## ScIr4Zn3 (Im-3m)
DFT-r2SCAN results
volume: 14.2 A^3/atom

## HgMo2F6 (Fm-3m)
DFT-r2SCAN results
volume: 16.0 A^3/atom

## BiSc2Se3Br3 (P21/m)
r2SCAN+D4 results
volume: 29.1 A^3/atom

## Sr₂TaO₃(BO₃) (Cmcm)
DFT-r2SCAN results
volume: 13.9 A^3/atom

## potassium triselenide (K₂Se₃) (Pnma)
DFT-r2SCAN results
volume: 30.9 A^3/atom
measured: K2Se3 (Cmc21): volume = 30.89 Å³/atom (diffraction)

## copper iron selenide (CuFeSe₂) (P4̄2m)
DFT-PBE results
volume: 20.8 A^3/atom
measured: CuFeSe2 (P-42c): volume = 21.12 Å³/atom (diffraction)

## CsZnCrSe₃ (Cmcm)
r2SCAN+rVV10 results
volume: 25.8 A^3/atom

## K₂BaPo₂ (P3̄m1)
DFT-r2SCAN results
volume: 46.7 A^3/atom

## KMnO₂ (C2/m)
r2SCAN+U+rVV10 results
volume: 13.1 A^3/atom

## ZrS₂Cl₂ (C2/m)
DFT-PBE results
volume: 28.4 A^3/atom

## potassium metagallate (KGaO₂) (P2₁2₁2₁)
DFT-PBEsol results
volume: 14.9 A^3/atom
measured: KGaO2 (Pbca): volume = 15.07 Å³/atom (diffraction)

## LaNF (C2/m)
r2SCAN+rVV10 results
volume: 15.1 A^3/atom

## ReOs₄Al₃ (Im3̄m)
DFT-r2SCAN results
volume: 13.8 A^3/atom

## GdScTiB₆ (P6mm)
DFT-r2SCAN results
volume: 10.2 A^3/atom

## γ-iron orthosilicate
DFT-PBE results
volume: 10.0 A^3/atom
measured: volume = 9.98 Å³/atom (293 K, diffraction)

## AlAcSnBr₈ (I4̄)
optB86b-vdW results
volume: 32.9 A^3/atom